BN, substitutional Si impurity at the N site (SiN) in a sheet, sublattice concentration 1/16 by DFT (LDA) (remark: doubtful) -> ionization potential 5.55 eV
ZnF2 (zinc fluoride), film with its surfaces parallel to the (001) planes, thickness of about 8 Å, with substitution of the outermost Zn by Cd by HSE06@PBE -> ionization potential 8.56 eV
PbBr2 (lead bromide) [P-3m1], isolated sheet, 2-layer stack by rev-vdW-DF2 -> ionization potential 7.07 eV
Al3In2GaTe2Se4, sheet by HSE06@PBE (remark: doubtful) -> ionization potential 6.23 eV
HgTe, (110) film, about 7 Å thick, with Se for the outermost Te by DFT (r2SCAN) -> ionization potential 5.58 eV
YScInN3 [I4mm], (110) surface, 4.7 Å film by DFT (r2SCAN) -> ionization potential 3.63 eV
MgZnO2 (magnesium zinc oxide) [R-3m], (11-20) face, film thickness 5.9 Å by DFT (LDA) -> ionization potential 5.12 eV
wurtzite CdTe [P6_3mc], (11-20) face, film thickness 11.5 Å by DFT (r2SCAN) -> ionization potential 5.63 eV [measured: CdTe (phase not stated): ionisation energy = 5.78 eV (photothreshold)]
rutile SnO2 [P4_2/mnm], (1 0 0) face, film thickness 4.8 Å by HSE06@PBE -> ionization potential 9.35 eV [measured: SnO2 (rutile, P42/mnm): ionisation energy = 8.5 eV]
Bi2Sb2SeTe5 [C2/m], sheet, 3 layers by DFT (LDA) -> ionization potential 5.17 eV
PbCdSSe [R3m], (11-20) face, film thickness 4.2 Å by DFT-PBE -> ionization potential 5.30 eV
GaAlN2 (gallium aluminum nitride) [P3m1], (11-20) face, film thickness 9.4 Å by PBE+D4 -> ionization potential 5.81 eV
TiO2-II [Pbcn], (0 1 0) face, film thickness 8.1 Å by DFT (LDA) -> ionization potential 7.47 eV [measured: TiO2 (anatase, I41/amd): ionisation energy = 7.3 eV (valence band maximum relative to vacuum)]
BiSb3O2S4, isolated sheet by SCAN (remark: doubtful) -> ionization potential 5.65 eV
GeSiO4 [Cmmm], (010) surface, 9.2 Å film by DFT-PBEsol -> ionization potential 7.55 eV
Al2PAs [R3m], (11-20) face, film thickness 9.9 Å by DFT (r2SCAN) -> ionization potential 5.76 eV